Simulation summary

CaZnBr2 in R-3m, rhombohedral | MS-PBEl (remark: doubtful: it relaxed to a cell whose proportions differ from the given one's by over 8%) | volume: 50.6 Å³ per atom
2H-zinc selenide, [11-20] axis strained uniaxially by -0.5% | DFT-PBEsol | lowest optical phonon at the zone centre (negative if imaginary): 54.74 cm⁻¹
Cd4S2SeTe in Cm | DFT-r2SCAN (remark: without LO-TO splitting) | highest zone-center phonon: 265 cm⁻¹
TiAlH6 in R-3, rhombohedral | DFT-r2SCAN (remark: doubtful: it relaxed to a cell whose proportions differ from the given one's by over 8%; without LO-TO splitting) | highest zone-center phonon: 1917 cm⁻¹
K4Au4SeS3 in Pm, monoclinic | r2SCAN+SOC | energy of mixing from KAuS and KAuSe in the Pnma structure: 1.302 meV/atom
InAl2B2N5 in Imm2, orthorhombic, [001] axis strained uniaxially by +3% | DFT-HSE06 (remark: without LO-TO splitting) | highest zone-center phonon: 959 cm⁻¹
Ti8CO in Fm-3m, cubic | PBEsol+DMFT | calculated band gap: 0.00 eV
Na4OCl2 in I4/mmm | N12 | lowest optical phonon at the zone centre (negative if imaginary): 51.28 cm⁻¹
zincblende magnesium telluride, [110] axis strained uniaxially by -2% | DFT-PBEsol | calculated band gap: 2.28 eV; vs observed: unstrained MgTe (F-43m): band gap 3.5 eV (quoted in the Experimental column of Table 1)
HfSnSe2Te2 in C2/m, monoclinic, (100) plane strained biaxially by +1% | rVV10 (remark: without LO-TO splitting) | highest zone-center phonon: 177 cm⁻¹
Sc2CrAuC in P4/mmm, at 4 GPa | BLYP | density of states within about 0.2 eV of the Fermi level: 0.623 states/eV per atom | spin polarisation near the Fermi level: 8.42 %
CaInCrF6 in P312, trigonal | DFT-PBEsol (remark: doubtful) | lattice constant c: 5.639 Å
Cd2HgZn3S6 in P3m1 | WC (remark: doubtful: it includes the strain energy of another functional's geometry) | formation energy: -0.62 eV per atom
BeCdZn2S4 in Amm2, orthorhombic | DFT-r2SCAN | hole mass (harmonic mean over directions): 0.527 m_e
KSnH in Ama2, orthorhombic | DFT-HSE06 (remark: without LO-TO splitting) | highest zone-center phonon: 1539 cm⁻¹
CsRb4AgO2Te in P4/mmm | r2SCAN+D4 | volume: 34.9 Å³ per atom
PN2F5 in P1 | HSE06+D3(BJ) (remark: without LO-TO splitting) | highest zone-center phonon: 2474 cm⁻¹
GaAl4BAs6 in Cm, monoclinic, keeping the GaAl4BP6 lattice | DFT-r2SCAN | lowest optical phonon at the zone centre (negative if imaginary): 50.46 cm⁻¹
AgPd3Al3 in Imm2 | r2SCAN+D3(BJ) | density of states within about 0.4 eV of the Fermi level: 0.330 states/eV per atom | energy of mixing from Ag4Al3 and Pd4Al3 in the Immm structure: -48.10 meV/atom
Sc2SnSe4 in C2/m, monoclinic | DFT-r2SCAN | formation energy: -1.49 eV per atom
K4InIBr4 in I4/m, tetragonal | DFT-PBEsol | calculated band gap: 2.58 eV
BaSbP in Cmmm, orthorhombic, at p = 4.5 GPa | MVS (remark: doubtful) | density of states within about 0.2 eV of the Fermi level: 0.230 states/eV per atom
TiTaNb6 in Amm2, orthorhombic | DFT-r2SCAN | electron-phonon coupling constant λ: 1.515 | electrons' mean free path at 300 K: 1.625 nm
Ti2AgAl3 in P2/m, monoclinic | SCAN | density of states within about 0.4 eV of the Fermi level: 0.472 states/eV per atom
LaAu4Sb in F-43m, cubic | DFT-r2SCAN | shear modulus (Hill average): 7.86 GPa | Young's modulus (Hill average): 23.02 GPa | elastic constant C11: 119.8 GPa | elastic constant C12: 100.1 GPa | elastic constant C44: 6.76 GPa | Poisson's ratio (Hill average): 0.464
Ga2Te2Se in I41md, tetragonal | LC-ωPBE (remark: doubtful: the cell is unstable against strain in DFT) | bulk modulus: 27 GPa; vs observed: Ga2Te2Se (defect zincblende, semi-periodic 2D vacancy structures, F-43m): bulk modulus 40.5 GPa (powder, 300 K, high-pressure X-ray diffraction in diamond anvil cell)
Sr4CdHgAs4 in Cm, monoclinic | r2SCAN+SOC | calculated smallest direct gap: 0.566 eV
Ba4Zr3PbO12 in Im-3m, cubic, [111] axis strained uniaxially by +1.6% | DFT-r2SCAN | lowest optical phonon at the zone centre (negative if imaginary): 54.06 cm⁻¹
LiSrSb in P4/nmm | r2SCAN+SOC | formation energy: -1.13 eV per atom
wurtsalt ZnZrN2 | DFT (LDA) | calculated smallest direct gap: 2.638 eV
LaYTl2S4 in P2/m, monoclinic | LAK | electron effective mass: 1.40 electron masses
RbInSnBr6 in P312, trigonal | DFT-PBEsol | electron effective mass: 0.86 electron masses